Calculated properties

At the PBE+rVV10L level, an atomically thin sheet of monoclinic GeP (C2/m, #12) (1 layer) (remark: doubtful: it includes the strain energy of another functional's geometry) shows a cleavage energy Ecl of 0.53 J m-2.

At the PBE level, a neutral H interstitial in AuCrS2 (R-3m) (32-atom cell, from the pure elements) (remark: doubtful: it includes the strain energy of another functional's geometry) shows an E_form of 0.72 eV.

At the PBEsol level, the (112̄0) surface plane of hexagonal YAuGe (P6₃mc, #186) (4.4 Å film) (remark: doubtful) shows a near-Fermi-level density of states (DOS, window half-width ≈ 0.2 eV) of 0.425 states/eV per atom.

According to PBEsol, rhombohedral ordered Ga₀.₅Al₀.₅P₀.₅Sb₀.₅ (R3m, #160) (remark: doubtful: the gap is so narrow that the bands may be inverted) has a me* of 0.13 m_e.

At the PBE level, orthorhombic CrB shows a near-Fermi-level density of states (DOS, window half-width ≈ 0.4 eV) of 0.669 states/eV per atom.

At the PET-OMat-S (machine-learned potential) level, the (11-20) surface of CoNi (R-3m) (4.9 Å film) shows an E_surf of 2.44 J m-2.

According to PBEsol, the (001) surface plane of CrB-type BaPb (12.0 Å film) has a near-Fermi-level density of states (DOS, window half-width ≈ 0.2 eV) of 0.687 states/eV per atom.

According to PET-OMat-S (machine-learned potential), zinc-blende SnC (F-43m) has an average volume per atom of 16.4 Å³ per atom.

According to PBE, tetragonal ordered BaZr₀.₅Ti₀.₅O₃ (P4mm, #99) has a highest phonon frequency at q = 0 for the cell used in the calculation of 725.1 cm^-1.

At the PBE+D3(BJ) level, a neutral Br vacancy in Sr2CuO2Br2 (I4/mmm) (35-atom cell, from the pure elements) shows an E_form of 2.53 eV.

According to WC, tetragonal CaBe₂Ge₂ (P4/nmm, #129) has an average volume per atom of 15.6 Å³ per atom. Measurements on CaBe2Ge2 (P4/nmm) find a volume of 16.03 Å³/atom (diffraction).

According to PBEsol0, the (110) surface plane of double perovskite Ba₂ZnMoO₆ (11.6 Å film) has a calculated band gap Eg of 3.91 eV.